spinel LiTi2O4 (space group Fd-3m) / r2SCAN+U / computed band gap E_g 0.00 eV
Cu2SnS3 (space group Cc), on the r2SCAN structure / PBEsol-1/2 / computed band gap E_g 0.33 eV
samarium scandium oxide SmScO3 (space group Pnma, orthorhombic), on the r2SCAN structure / G0W0 from r2SCAN (remark: 4f levels left out) / computed band gap E_g 7.01 eV [experiment: SmScO3 (Pnma): optical gap = 5.55 eV (from extrapolating the direct absorption edge, at an unstated temperature, by spectroscopic ellipsometry, on a film)]
perovskite LaO3Rh / HSE06 / computed band gap E_g 2.17 eV [experiment: band gap = 1.35 eV]
cesium mercury sulfide Cs2Hg3S4 (space group Ibam, orthorhombic), on the r2SCAN+rVV10 structure / G0W0 from PBE / computed band gap E_g 3.03 eV [experiment: band gap = 2.81 eV (direct)]
B5BaKO9 (space group P21/c, monoclinic) / PBE0 / computed band gap E_g 7.45 eV
chalcopyrite CuInTe2 / SCAN / computed band gap E_g 0.22 eV [experiment: band gap = 0.96 eV]
SrTa2O6 (space group Pnma), on the r2SCAN structure / r2SCAN0 / computed band gap E_g 5.95 eV [experiment: band gap = 4.4 eV (orthorhombic)]
orthorhombic Cd2O4Sn / r2SCAN+rVV10 / computed band gap E_g 1.12 eV
half-Heusler BiLaPd / HSEsol / computed band gap E_g 0.48 eV [experiment: band gap = 0.05 eV (polycrystal, thermal activation of resistivity above room temperature)]
cesium cerium cadmium selenide CsCeCdSe3 (space group Cmcm, orthorhombic), on the r2SCAN+rVV10 structure / PBEsol-1/2 / computed band gap E_g 0.31 eV [experiment: band gap = 2.4 eV (orthorhombic)]
cubic GaSe8V4, on the r2SCAN structure / PBEsol+DMFT at 600 K with a fixed double counting, paramagnetic / computed band gap E_g 0.00 eV [experiment: band gap = 0.17 eV (cubic lacunar spinel, single crystal, 300 K, infrared reflectivity)]
cesium mercury sulfide Cs2Hg6S7 (space group P42nm, tetragonal) / r2SCAN0 / computed band gap E_g 2.30 eV [experiment: band gap = 1.64 eV (direct)]
rock-salt BaS (space group Fm-3m) / vdW-DF2 / computed band gap E_g 2.27 eV [experiment: band gap = 3.81 eV (NaCl structure, 2 K, indirect, X-Gamma)]
FeGe(OH)6 (space group P1) / PBE+D3 (remark: D3 may have made this false) / computed band gap E_g 0.22 eV
La2Zr2O7 (space group Fd-3m) / revPBE+D3 / computed band gap E_g 4.05 eV
defect chalcopyrite Ga2HgSe4, on the r2SCAN+rVV10 structure / an optimally tuned hybrid with spin-orbit coupling / computed band gap E_g 2.01 eV [experiment: band gap = 1.95 eV (defect chalcopyrite, 298 K)]
hexagonal Na3Sb (space group P63/mmc, hexagonal) / RPBE / computed band gap E_g 0.37 eV [experiment: band gap = 1.1 eV (hexagonal, Na3As type, n-type)]
lead iron oxide PbFe12O19 (space group P63/mmc, hexagonal), on the r2SCAN+U structure / HISS / computed band gap E_g 3.66 eV [experiment: band gap = 2.3 eV]
Ba3ClInS4 (space group I4/mcm, tetragonal), on the r2SCAN+rVV10 structure / G0W0 from r2SCAN, plus r2SCAN's shift by spin-orbit coupling / computed band gap E_g 4.51 eV
spinel HgIn2S4 / B3LYP / computed band gap E_g 1.35 eV [experiment: band gap = 1.64 eV (300 K, optical transmission)]
Bi4GeTe7 (space group P-3m1, trigonal) / B3LYP (remark: it relaxed far from the starting structure) / computed band gap E_g 1.52 eV [experiment: band gap = 0.21 eV (powder, temperature dependence of resistivity in the intrinsic region)]
CdP2Si (space group I-42d, tetragonal), on the r2SCAN structure / QSGW / computed band gap E_g 2.43 eV [experiment: band gap = 2.3 eV (chalcopyrite)]
mullite-type AlBO4Pb / PBE0 / computed band gap E_g 4.86 eV
titanium sulfide TiS3 (space group P21/m, monoclinic), on the r2SCAN+rVV10 structure / CAM-B3LYP / computed band gap E_g 3.88 eV [experiment: optical gap = 1.0 eV (rounded literature value)]
Cl7Nb3Se5 (space group P21/m, monoclinic), on the r2SCAN+rVV10 structure / r2SCAN with its own U and V / computed band gap E_g 2.12 eV [experiment: band gap = 1.49 eV (monoclinic, 300 K)]
Magnéli phase O7V4, on the r2SCAN+U structure / B3LYP / computed band gap E_g 1.75 eV [experiment: band gap = 0.15 eV]
rhombohedral Bi2Se3 (space group R-3m) / r2SCAN0 / computed band gap E_g 1.79 eV [experiment: band gap = 0.3 eV (rhombohedral, single crystal)]
PbCrO4 (space group P21/c) / r2SCAN0 / computed band gap E_g 3.93 eV [experiment: band gap = 2.3 eV]
parascandolaite (F3KMg) / B3LYP / computed band gap E_g 9.61 eV
Na3Li(SO4)2·6H2O (space group R3c, rhombohedral) / B3LYP / computed band gap E_g 7.11 eV
α-BeCl2 (space group Ibam) / LAK / computed band gap E_g 7.16 eV